Calculated properties

Within r2SCAN meta-GGA, Hf₄₄PtB₉₀ (space group No. 65) is found to have a V/N of 9.9 Å³/atom.
Within r2SCAN+rVV10, As₈Te₃ (space group No. 166) is found to have a V/N of 24.4 Å³/atom.
Ca₇ZnIn₁₆O₃₂ (space group No. 215) was studied in r2SCANh, where its V/N equals 13.9 Å³/atom.
Experimentally, DyVO4 (I41/amd) has a volume of 13.34 Å³/atom (diffraction). zircon-type DyVO₄ was studied in r2SCAN meta-GGA, where its V/N equals 13.3 Å³/atom.
Measurements on K3Au3Sb2 (R-3m) find a volume of 29.83 Å³/atom (diffraction). K₃Au₃Sb₂ (space group No. 166) was studied in r2SCAN+rVV10, where its V/N equals 29.5 Å³/atom.
Within r2SCAN+rVV10, Ga₄Bi₃As (space group No. 215) is found to have a V/N of 29.1 Å³/atom.
EuErTe₂ (space group No. 166) was studied in r2SCAN+rVV10, where its V/N equals 30.5 Å³/atom.
PtTl (space group P6/mmm) was studied in r2SCAN meta-GGA, where its V/N equals 21.9 Å³/atom.
Within r2SCAN meta-GGA, Zr₄BN₂ (space group No. 12) is found to have a V/N of 14.8 Å³/atom.
Within r2SCAN meta-GGA, SrBePF (space group P4/nmm) is found to have a V/N of 16.3 Å³/atom.
Within r2SCAN meta-GGA, CrNiP (space group No. 62) is found to have a V/N of 11.8 Å³/atom.
Within r2SCAN meta-GGA, Sc₂BiS (space group No. 62) is found to have a V/N of 22.9 Å³/atom.
Within r2SCAN+rVV10, PdPtTe3 (space group R-3m) is found to have a V/N of 23.8 Å³/atom.
When TiO2 (P42/mnm) is measured, the volume is 10.40 Å³/atom (diffraction). Within r2SCAN+rVV10, rutile TiO2 (space group P42/mnm) is found to have a V/N of 10.3 Å³/atom.
CaNd₅In₃ (space group No. 189) was studied in r2SCAN meta-GGA, where its V/N equals 31.0 Å³/atom.
Within r2SCAN+rVV10, Sc₆IrO₁₂ (space group No. 148) is found to have a V/N of 11.2 Å³/atom.
Measurements on BPO4 (I-4) find a volume of 10.38 Å³/atom (diffraction). cristobalite-like BPO₄ was studied in HSE06 hybrid DFT, where its V/N equals 10.7 Å³/atom.
Within r2SCAN+rVV10, Hg8Cd7MoTe8S8 (space group P1) is found to have a V/N of 29.6 Å³/atom.
TmPt₂B (space group No. 180) was studied in r2SCAN meta-GGA, where its V/N equals 15.9 Å³/atom.
TaSb₃O₇ (space group No. 20) was studied in HSE06 hybrid DFT, where its V/N equals 15.0 Å³/atom.
CoNi₇Si₈ (space group No. 2) was studied in r2SCAN meta-GGA, where its V/N equals 11.8 Å³/atom.
Measurements on K2B2S7 (C2/c) find a volume of 22.50 Å³/atom (diffraction). K₂B₂S₇ (space group No. 15) was studied in r2SCAN+rVV10, where its V/N equals 22.1 Å³/atom.
AgCuSe₂ (space group No. 138) was studied in r2SCAN meta-GGA, where its V/N equals 26.0 Å³/atom.
Ba₂Mn₂As₂O (space group No. 12) was studied in r2SCAN meta-GGA, where its V/N equals 23.1 Å³/atom.
Within r2SCAN+rVV10, K₂Sr(SeO₄)₂ (space group No. 166) is found to have a V/N of 14.8 Å³/atom.
Within r2SCAN meta-GGA, In4Se5S (space group P1) is found to have a V/N of 29.6 Å³/atom.
Within r2SCAN+rVV10, Au3InBi2 (space group Cmcm) is found to have a V/N of 24.2 Å³/atom.
In the lab, BaBAsO5 (P31) shows a volume of 13.54 Å³/atom (diffraction). Within r2SCAN+rVV10, BaBAsO₅ (space group No. 152) is found to have a V/N of 13.6 Å³/atom.
Within r2SCAN meta-GGA, PbInO₂ (space group No. 166) is found to have a V/N of 16.6 Å³/atom.
Within r2SCAN+rVV10, Ba2LuBiO6 (space group R-3) is found to have a V/N of 15.3 Å³/atom.
Within r2SCAN meta-GGA, MgZr2N3 (space group C2/m) is found to have a V/N of 11.6 Å³/atom.
Bi23GaGe2O40 (space group P1) was studied in r2SCANh, where its V/N equals 16.0 Å³/atom.